Calculated properties

Task: estimate the hybrid DFT (HSE06) result for Ga₄As₂O₉ (Pbam).
Answer: volume 12.4 Å³/atom

Q: What does r2SCANh give for Ca₇Ta₁₆PoO₄₈ (Cm)?
A: The volume is 13.0 Å³/atom.

Task: estimate the DFT (r2SCAN) result for alpha-OsP4 (P21/c).
Answer: volume 15.5 Å³/atom

Q: What does r2SCAN+D4 give for Sc₃Bi₂Br₂ (scandium bismuth bromide) (R3̄m)?
A: The volume is 27.6 Å³/atom.

Task: estimate the hybrid DFT (HSE06) result for In₂SiO₅ (Pnnm).
Answer: volume 14.3 Å³/atom

Q: What does DFT (r2SCAN) give for the W-Al compound WAl₁₂ (Im3̄)?
A: The volume is 16.5 Å³/atom.

Task: estimate the DFT (r2SCAN) result for the Ta-Ni-Pt compound Ta₄Ni₂Pt₃ (Imm2).
Answer: volume 15.2 Å³/atom

Q: What does DFT (r2SCAN) give for NbV3O10 (P21)?
A: The volume is 15.3 Å³/atom.

Task: estimate the DFT (r2SCAN) result for KBa2Au4 (I-42d).
Answer: volume 32.6 Å³/atom

Task: estimate the DFT (r2SCAN) result for Cu₅O₃ (copper oxide) (P3̄m1).
Answer: volume 12.9 Å³/atom

When La2O3 (Ia-3) is measured, the volume is 18.62 Å³/atom (diffraction).
Task: estimate the DFT (r2SCAN) result for La₂O₃ (lanthanum oxide) (C2/m).
Answer: volume 19.8 Å³/atom

Q: What does r2SCAN+rVV10 give for CsHf2ZrTiN5 (R3m)?
A: The volume is 13.3 Å³/atom.

Task: estimate the DFT (r2SCAN) result for YIn₃Se₆ (yttrium indium selenide) (R3).
Answer: volume 26.6 Å³/atom

Task: estimate the DFT (r2SCAN) result for LiHoO₂ (lithium holmium oxide) (P2₁/c).
Answer: volume 12.7 Å³/atom

Task: estimate the r2SCAN+rVV10 result for Cs2C14Te3 (P1).
Answer: volume 20.9 Å³/atom

Task: estimate the DFT (r2SCAN) result for Li3YPt2In2 (R3m).
Answer: volume 17.9 Å³/atom

Q: What does r2SCAN+rVV10 give for Cu₃AuI₄ (copper gold iodide) (P4̄3m)?
A: The volume is 28.2 Å³/atom.

Q: What does r2SCAN+rVV10 give for LaBiSbI₃ (P3)?
A: The volume is 47.1 Å³/atom.

Task: estimate the r2SCAN+U result for La₄V₃SiO₁₆ (C2).
Answer: volume 15.0 Å³/atom

Task: estimate the HSE06+D3 result for PbInF₇ (lead indium fluoride) (Pmmn).
Answer: volume 20.9 Å³/atom

Q: What does r2SCAN+U give for NaCa3CeV3O13 (P-1)?
A: The volume is 13.5 Å³/atom.

Experimentally, MnFeAs (P4/nmm) has a volume of 14.00 Å³/atom (diffraction).
Task: estimate the DFT (r2SCAN) result for MnFeAs (manganese iron arsenide) (F4̄3m).
Answer: volume 14.8 Å³/atom

Task: estimate the DFT (r2SCAN) result for the La-Ru-Cu compound La₃Ru₂Cu (Pnma).
Answer: volume 23.1 Å³/atom

Q: What does DFT (r2SCAN) give for Bi₄Ti₉O₁₈ (bismuth titanium oxide) (P1̄)?
A: The volume is 16.3 Å³/atom.

Q: What does r2SCANh give for Mg₁₁RuW₁₂O₄₈ (magnesium ruthenium tungsten oxide) (P2)?
A: The volume is 11.0 Å³/atom.

Task: estimate the DFT (r2SCAN) result for Sr4Bi2O (I4/mmm).
Answer: volume 31.6 Å³/atom

Task: estimate the r2SCANh result for BeGeN₂ (Pna2₁).
Answer: volume 9.1 Å³/atom

Q: What does hybrid DFT (HSE06) give for wurtzite-derived ZnTiN₂?
A: The volume is 12.0 Å³/atom.

Task: estimate the DFT (r2SCAN) result for TlCuGaO₄ (thallium copper gallium oxide) (P2₁/m).
Answer: volume 12.1 Å³/atom

Task: estimate the DFT (r2SCAN) result for Y₂Nb₂O₇ (yttrium niobium oxide) (I4₁md).
Answer: volume 12.3 Å³/atom

Measurements on Cs2O (R-3m) find a volume of 33.10 Å³/atom (diffraction).
Task: estimate the r2SCAN+rVV10 result for Cs₂O (cesium oxide) (Pnma).
Answer: volume 32.3 Å³/atom

Q: What does DFT (r2SCAN) give for Cd(OH)Br (P3̄m1)?
A: The volume is 17.2 Å³/atom.